We ran AM05 on ordered Cd0.8Zn0.2Te (R3m, no. 160) (remark: doubtful: it includes the strain energy of another functional's geometry) and found that its E_f is -0.4 eV per atom.
In the lab, Na2La2Ti3O10 (I4/mmm) at ambient pressure shows a volume of 12.36 Å³/atom (diffraction). We ran PET-OMat-S (machine-learned potential) on Na2La2Ti3O10 (I4/mmm, no. 139) (under 8 GPa pressure) and found that its volume per atom is 12 Å^3/atom.
We ran DFT-PBEsol on ordered SrMnSi0.5Ge0.5 (Pmm2, no. 25) and found that its volume per atom is 24 Å^3/atom.
We ran DFT-PBE on LuLaCrGa6 (F-43m, no. 216) and found that its mass per unit volume is 7.427 g/cm3, its mean NN distance is 2.652 Å, its cell parameter a is 8.885 Å and its mean Lu-site bond distance (CN = 12) is 3.154 Å.
When Ga2AlPSb2 (P3m1, no. 156) (biaxial ε∥ = +0.75%, (0001) plane) is calculated with DFT (r2SCAN), the volume per atom is 26 Å^3/atom.
When phosgenite-type Pb2CO3Br2 (under 7.5 GPa pressure) is calculated with DFT (r2SCAN), the (V − V0)/V0 is -11.61 %.
As measured, Cu2ZnSnS4 (I-4) has a volume of 20.02 Å³/atom (293 K, diffraction). When Cu2ZnSnS4 (Pmn21) is calculated with MACE-MPA-0 (machine-learned potential), the volume per atom is 20 Å^3/atom.
When TaMo3N2 (C2/m) is calculated with r2SCAN+rVV10, the density of states N(E) averaged over approximately EF ± 0.4 eV is 0.492 states/eV per atom.
We ran DFT-PBEsol on CoAgCu2 (Pmm2) and found that its density of states N(E) averaged over approximately EF ± 0.2 eV is 0.886 states/eV per atom, its Fermi-surface average of vF is 2.941 10⁵ m/s, its spin polarization near the Fermi level is -62.18 % and its largest atomic spin magnetic moment is 1.609 Bohr magnetons.
When BaTiTe3 (P6_3/mmc, no. 194) (+2% equibiaxial strain in (0001), other strain components zero) is calculated with DFT-PBEsol, the density of states N(E) averaged over approximately EF ± 0.2 eV is 0.429 states/eV per atom.
We ran MACE-MPA-0 (machine-learned potential) on CoCu (P-3m1, no. 164) and found that its elastic constant C44 is 49.01 GPa, its Poisson's ratio νH in the Hill approximation is 0.325, its polycrystalline longitudinal elastic wave velocity vl is 5.217 km s⁻¹, its isotropic aggregate VS is 2.658 km s⁻¹ and its elastic-constant Debye temperature TD is 393.9 K.
When ruthenarsenite (ruthenium arsenide) (-2% [001] uniaxial strain) is calculated with DFT-PBEsol, the density of states N(E) averaged over approximately EF ± 0.2 eV is 0.722 states/eV per atom, the E(ε) − E(0) is 2.453 meV/atom and the σ (uniaxial, tension positive) is -2.580 GPa.
When Hf2ZrC2N (I4mm, no. 107) is calculated with AM05 (remark: doubtful: it includes the strain energy of another functional's geometry), the E_f is -1.3 eV per atom.
When a sheet of In4Se3S is calculated with DFT-PBEsol, the conduction-band effective mass is 0.19 mₑ.
We ran DFT-PBE on ordered ZnS0.4Se0.2Te0.4 (I-4m2, no. 119) and found that its E_f is -0.6 eV per atom.
When Sr2NbZrS2O4 (I4/m) is calculated with DFT (LDA), the E_f is -2.8 eV per atom.
When CoPtNi4Cu2 (P3m1, no. 156) (under 7.5 GPa pressure) is calculated with DFT-PBEsol, the computed electronic band gap is 0.0 eV.
When Ba3ZrSn2O9 (Cmmm, no. 65) is calculated with DFT (r2SCAN) (remark: doubtful: it includes the strain energy of another functional's geometry), the E_f is -2.9 eV per atom.
We ran DFT-PBEsol on K4BiNbCl12 (R-3m, no. 166) (remark: doubtful) and found that its harmonic mean of the directional hole effective masses is 2.506 mₑ.
We ran DFT-PBEsol on Th3B2C3 (P2/m) (-2% uniaxial strain along [001]) and found that its volume per atom is 15 Å^3/atom.
We ran DFT-PBEsol on BaSrNBr (R3m) and found that its conduction-band effective mass is 0.57 mₑ.
We ran GFN1-xTB (tight binding) on CoNiSi2 (Pmc21) (-2.4% biaxial strain in the (001) plane) and found that its E(ε) − E(0) is 6.912 meV/atom and its mean biaxial stress (tension positive) is -3.559 GPa.
When ordered WSe1.25Te0.75 (P3m1, no. 156) (-2.25% [1-100] uniaxial strain) is calculated with PBE+D3(BJ), the E(ε) − E(0) is 6.202 meV/atom and the σ (uniaxial, tension positive) is -4.147 GPa.
We ran DFT (r2SCAN) on MgNiTi2O6 (R3) (+2% biaxial strain in the (0001) plane) and found that its largest atomic spin magnetic moment is 1.621 Bohr magnetons.
When LiAg3Cl2Br2 (P4mm, no. 99) (uniaxially strained by +2% along [100], zero transverse strain) is calculated with PET-OMAD-S (machine-learned potential), the E(ε) − E(0) is 1.564 meV/atom and the σ (uniaxial, tension positive) is 1.150 GPa.
We ran DFT-PBEsol on Cs2AgMnF6 (Fm-3m) and found that its density of states N(E) averaged over approximately EF ± 0.2 eV is 0.238 states/eV per atom, its spin polarization near the Fermi level is 100 % and its largest atomic spin magnetic moment is 3.708 Bohr magnetons.
We ran HSE06@PBE on ordered Sn0.5Si0.5O2 (P2, no. 3) (-1% [010] uniaxial strain) and found that its computed electronic band gap is 4.0 eV.
When wurtzite tin carbide is calculated with DFT-PBE, the E_f is 0.7 eV per atom.
When ScVAlC (P-6m2, no. 187) (-1% [11-20] uniaxial strain) is calculated with DFT-PBEsol, the volume per atom is 14 Å^3/atom.
When Ba2VNbO6 (P4/mmm, no. 123) is calculated with MACE-MPA-0 (machine-learned potential), the incompressibility is 140 GPa.
We ran PBE+D3(BJ) on bismuth(III) telluride (R-3m, no. 166) (biaxial ε∥ = +0.5%, (0001) plane) and found that its ε⊥ (normal to the (0001) plane) is -0.547 %.
When GeBi2Sb2Te7 (P-3m1, no. 164) (biaxial ε∥ = +1%, (0001) plane) is calculated with HSE06@PBE (remark: doubtful: the step to a band edge, which was taken from another method's bands, may not hold here), the computed lowest direct band-gap energy E_dir is 0.377 eV.